Compound, Symmetry, Case, Method, Remark, Result, measured
cubic CoCu3, "Pm-3m, no. 221", up-up-down-down antiferromagnetic order, GGA-PBEsol, -, mean distance to the closest neighbouring atom 2.505 Å, -
triclinic C8H16N2O8S2, "P-1, no. 2", "ε_[001] = -1.5%, uniaxial", rVV10, doubtful: the cell isn't fully relaxed, V/N 9.0 Å³ per atom, "unstrained C8H16N2O8S2 (P-1): volume = 9.32 Å³/atom (295 K, diffraction)"
Ti4FeAl2O, P-3m1, -, GGA-PBEsol, -, cell length a 2.915 Å; length of lattice vector c 14.91 Å; density ρ 4.802 g cm⁻³; mean distance to the closest neighbouring atom 2.381 Å, -
tetragonal ordered Sr0.5Ca0.5F2, "P4/mmm, no. 123", -3% (001) biaxial strain, HSE, -, strain component in the direction normal to (001) 1.906 %, -
hexagonal Pd2Si (dipalladium silicide), "P6_3/mmc, no. 194", 5 GPa, r²SCAN, -, relative volume variation -2.650 %, -
NaCl-type mercury(II) sulfide, -, -, r2SCAN+D3(BJ), -, density ρ 9.294 g cm⁻³; mean distance to the closest neighbouring atom 2.749 Å; cell length a 5.499 Å; shortest Hg nearest-neighbor distance 2.749 Å, HgS (phase not stated): density = 7.73 g/cm³
monoclinic TiMo2Si3Ge3, "C2, no. 5", "ε_[010] = +1.2%, uniaxial", GGA-PBEsol, -, V/N 14.3 Å³ per atom, -
monoclinic Cd3Zn2Se3Te2, "Cm, no. 8", "-2.25% strain along the [100] axis, no transverse cell relaxation", r²SCAN, -, "total energy per atom referenced to zero strain 4.369 meV per atom; σ (uniaxial, tension positive) -2.002 GPa", -
tetragonal Y2Ni3ZnGe4, "P-4m2, no. 115", 8 GPa, r²SCAN, -, cell length a 3.976 Å; length of lattice vector c 9.692 Å; density ρ 7.694 g cm⁻³; mean distance to the closest neighbouring atom 2.459 Å; shortest Ge nearest-neighbour distance 2.273 Å; longest Ge–X distance (X = first-shell neighbor) 2.425 Å, -
tetragonal Au2Cu2O3, "I4_1/amd, no. 141", -, mBEEF, doubtful, total magnetic moment per atom 0.28 Bohr magnetons per atom, -
tetragonal SrCoHgGa2, "P4/mmm, no. 123", -, r²SCAN, -, V/N 21.4 Å³ per atom, -
rhombohedral As8Te3, "R-3m, no. 166", 2 GPa, rev-vdW-DF2, "doubtful: the k-mesh, or the interpolation on it, may be too coarse", mean density of states in a window of roughly ±0.4 eV centred on EF 0.225 states/eV per atom, -
orthorhombic HfTa2C, "Cmmm, no. 65", "ε_[100] = +3%, uniaxial", r²SCAN, -, cell length a 4.937 Å; b-axis lattice constant 8.595 Å; length of lattice vector c 3.076 Å; density ρ 14.06 g cm⁻³; mean distance to the closest neighbouring atom 2.218 Å; shortest Ta nearest-neighbour distance 2.134 Å, -
hexagonal MoTe2 (molybdenum(IV) telluride), "P6_3mc, no. 186", lattice parameters set to TiTe2 values, HSE, -, calculated bandgap 0.28 eV, "unstrained MoTe2 (2H, P63/mmc): band gap = 1.0 eV"
orthorhombic CaVCrB6, "Imm2, no. 44", -0.8% (001) biaxial strain, HSE, -, calculated bandgap 0.00 eV, -
orthorhombic Ag2ZnGeS2Se2, "Fmm2, no. 42", -, DFT-LDA, -, V/N 22.3 Å³ per atom, -
trigonal HfNbMo2N4, "P-3m1, no. 164", "P-3m1 ordered phase, 0% dissimilar pairs", PET-OMat-S (machine-learned potential), -, V/N 10.7 Å³ per atom, -
trigonal CuSiF6 (copper silicofluoride), "P-31c, no. 163", -, MN12-SX, -, maximum atom-resolved spin moment 0.909 μ_B, -
KNaMnH6, P42/mmc, -, r²SCAN, doubtful, harmonic average of the effective mass of holes over crystal directions 2.293 m_e, -
monoclinic In3Ga2P2Sb3, "C2, no. 5", -, DFT-LDA, doubtful: it includes the strain energy of another functional's geometry, formation energy -0.15 eV/atom, -
triclinic C12H12N2O2, "P-1, no. 2", 3 GPa, HSE06+D3, -, calculated minimum vertical band gap 2.005 eV; harmonic average of the effective mass of holes over crystal directions 3.335 m_e, -
monoclinic C34H24Se2, "C2/c, no. 15", -, MACE-MPA-0+D3(BJ) (machine-learned potential), doubtful: it relaxed to a cell whose proportions differ from the given one's by over 8%, formation energy -0.04 eV/atom, -
orthorhombic KAlO2 (potassium metaaluminate), "Pbca, no. 61", "(001)-plane biaxial strain: +1.6%, cell clamped out of plane", DFT-LDA, -, calculated bandgap 4.17 eV, -
trigonal Ti3ZrBi2P2, "P3m1, no. 156", -, GGA-PBEsol, -, calculated bandgap 0.00 eV, -
orthorhombic ScGe2 (scandium digermanide), "Cmcm, no. 63", -, HISS, -, mean density of states in a window of roughly ±0.2 eV centred on EF 0.302 states/eV per atom, -
hexagonal Zr6RuSi2, "P-62m, no. 189", -, HSE, -, lowest zone-centre optic mode frequency (negative when imaginary) 92.32 cm⁻¹, -
HfW2Se8, P-3m1, -, r2SCAN+D3(BJ), doubtful, me* 0.73 m_e, -
tetragonal TiNbSb, "I4mm, no. 107", -, PET-OMat-S (machine-learned potential), -, V/N 18.8 Å³ per atom, -
hexagonal W2N3 (ditungsten trinitride), "P6_3/mmc, no. 194", -, DFT-LDA, -, mean density of states in a window of roughly ±0.2 eV centred on EF 0.425 states/eV per atom, -
orthorhombic Pt5Ni, "Cmmm, no. 65", -, r²SCAN, -, formation energy -0.06 eV/atom, -
orthorhombic Cr4FeIr4, "Imm2, no. 44", -, MACE-MPA-0 (machine-learned potential), -, formation energy -0.06 eV/atom, -
Sc2Ir2Zn, Immm, -, PET-OMat-S (machine-learned potential), -, V/N 17.8 Å³ per atom, -